vdW-DF-cx predicts that ZnCu₄ [P6̄m2] (applied [0001]–[112̄0] shear of +1.8%) has a density of states within about 0.2 eV of the Fermi level of 0.297 states/eV per atom.
PET-OMat-S (machine-learned potential) predicts that Mg3Hg3Se5S [Cm] (+0.5% biaxial strain in the (001) plane) has an energy relative to the unstrained cell of 0.344 meV/atom and a mean in-plane stress, positive in tension of 0.395 GPa.
DFT-PBEsol gives Cr₂CuAgO₄ [C2/m] an energy of formation of -1.4 eV per atom.
DFT-PBEsol gives wurtzite GaP [P6₃mc] an energy of formation of -0.4 eV per atom. Experiment gives GaP (sphalerite, F-43m) a formation enthalpy of -24.4 kcal/mol (298 K, dissociation pressure).
SevenNet-l3i5 (machine-learned potential) gives ZnAuMn₂ [P4/mmm] (remark: doubtful: it relaxed to a cell whose proportions differ from the given one's by over 8%) a volume of 16 Å³ per atom.
DFT-PBEsol predicts that In₄P₂AsSb [P4̄m2] has a lattice constant a of 4.309 Å, a lattice constant c of 12.18 Å, a density of 5.271 g/cm³, a mean distance to the nearest neighbour of 2.610 Å, a shortest distance from Sb to its first shell of neighbours of 2.768 Å and a longest distance from Sb to its first shell of neighbours of 2.768 Å.
PET-OMat-S (machine-learned potential) predicts that SnGe₃Si₂N₈ [Pm] has a volume of 13 Å³ per atom.
DFT-PBE predicts that NaLiNb2O6 [R3] has a volume of 12 Å³ per atom.
DFT-r2SCAN predicts that α-cristobalite SiO2 [P41212] has a volume of 14 Å³ per atom. Measurements on it find a volume of 14.36 Å³/atom (301 K, diffraction).
MACE-MPA-0 (machine-learned potential) gives GdErV2O8 [I-4m2] a volume of 14 Å³ per atom.
DFT-r2SCAN gives Al₃Ir [R3̄m] (remark: doubtful) a mean Fermi velocity of 6.729 10⁵ m/s.
GFN1-xTB (tight binding) predicts that a 2D form of Mo₂W₂S₇Se (remark: doubtful) has a hole mass (harmonic mean over directions) of 1.255 m_e.